Computed values

* Ag3In2 (space group P-3m1): PET-OMat-S (machine-learned potential) (remark: without LO-TO splitting) highest phonon wavenumber at q = 0 (without LO–TO splitting) 167 cm⁻¹
* monoclinic Pb₂Mg₂S₂TeSe (space group Pm, #6): PBEsol median of the optical transition energies 3.912 eV
* trigonal PbHgF₆ (space group P3̄, #147): r2SCAN (remark: doubtful: it includes the strain energy of another functional's geometry) E_f -1.78 eV/atom
* monoclinic Pb₆S₅Se (space group C2/m, #12), uniaxially strained by +1.6% along [100]: TPSS theoretical band-gap energy 0.30 eV
* orthorhombic CH₄N₂Se (space group Pmc2₁, #26), under an applied pressure of 2 GPa: rVV10 theoretical band-gap energy 2.49 eV
* orthorhombic GaCo₆Fe₅ (space group Cmmm, #65): WC net spin moment 1.91 μB per atom
* tetragonal Nb₂CoLaO₇Br (space group P4/mmm, #123): PBEsol DOS within ~0.4 eV of EF 0.361 states/eV per atom, electron spin polarization in an energy window around EF -67.71 %, maximum local spin moment 2.408 μB
* C10H8N2 (space group P21/c), at 3 GPa: rVV10 V/N 8.7 A^3/atom; vs experimental value: C10H8N2 (P21/c) at ambient pressure: volume = 10.67 Å³/atom (100 K, diffraction)
* tetragonal Ba₂Ca₂AsBiS (space group I4mm, #107), at the lattice parameters of Ba₂Ca₂SbBiS: HSE06 mean nearest-neighbour distance 3.030 Å, average distance from the As site to its 9 nearest neighbors 3.608 Å
* monoclinic gallium(III) sulfide, (001)-plane biaxial strain: +3.6%, cell clamped out of plane: PBEsol me* 0.25 m₀
* InBiS2 (space group C2/m): r2SCAN-L (remark: doubtful: it includes the strain energy of another functional's geometry) E_f -0.55 eV/atom
* trigonal Mo₃NbSe₆Te₂ (space group P3m1, #156), (0001)-plane biaxial strain: +1.6%, cell clamped out of plane: v2-sregTM (remark: doubtful: the average over energy may be far from the value at the Fermi level itself, and can even change the other way) DOS within ~0.4 eV of EF 0.245 states/eV per atom
* rhombohedral potassium lutetium sulfide (space group R3̄m, #166): HSE06 theoretical band-gap energy 3.34 eV; vs experimental value: optical gap = 4.03 eV (at room temperature, by photoluminescence excitation, on Eu-doped single-crystalline platelets)
* hexagonal Ru₂Ge (space group P6̄2m, #189): LDA theoretical band-gap energy 0.00 eV
* tetragonal ZnNa₂SiSe₄ (space group I4̄, #82), under an applied pressure of 6 GPa: HSE06 theoretical band-gap energy 3.29 eV
* orthorhombic Mg₈SeTe₇ (space group Fmm2, #42), (100)-plane biaxial strain: +1.5%, cell clamped out of plane: r2SCAN hole effective mass mh* harmonically averaged over directions 0.750 m₀, E_strain 3.984 meV atom⁻¹, mean biaxial stress (tension positive) 1.277 GPa